PtCoAl (space group Pnma) by EAM (force field) => incompressibility 189 GPa
TiPd₇ (space group P6̄m2) by r²SCAN => incompressibility 189 GPa
V₁₅Fe (space group Cmmm) by PET-OMat-S (machine-learned potential) => incompressibility 176 GPa; vs lab value: V15Fe (alloy, Im-3m): bulk modulus 172 GPa (ultrasonic pulse-echo)
Ta₂W₃Ru₄ (space group P3̄m1) by PET-OMat-S (machine-learned potential) => incompressibility 240 GPa
Cr₂Mn₃Al (space group P4/mmm) by PET-OMat-S (machine-learned potential) => incompressibility 177 GPa
SrHg₂P₂ (space group P3̄m1) by PBEsol => incompressibility 60 GPa
CdI2-type zirconium(IV) telluride by LDA => incompressibility 35 GPa
HgIn₄As₄S (space group R3m) by PET-OMAD-S (machine-learned potential) => incompressibility 54 GPa
Ba₂PtPdPb₄ (space group Amm2) by MACE-MPA-0 (machine-learned potential) => incompressibility 36 GPa
Hf2InTe4 (space group P2/m) by PBEsol => incompressibility 28 GPa
Sc₄PdAg₃ (space group P4/mmm) by r²SCAN => incompressibility 96 GPa
ordered ZnSe₀.₁₂₅Te₀.₈₇₅ (space group Pmm2) by MACE-MPA-0 (machine-learned potential) => incompressibility 46 GPa
Mn2Fe5Al (space group I4/mmm) by PBEsol => incompressibility 212 GPa
Mn₅C₃ (space group I4/mcm) by r²SCAN (remark: doubtful: a missing or small moment may come from starting with too little spin, or none) => incompressibility 366 GPa
Pd₄Cd₃Al (space group I4/mmm) by PBEsol => incompressibility 144 GPa
calcium metaborate (space group I4/m) by MACE-MPA-0 (machine-learned potential) => incompressibility 65 GPa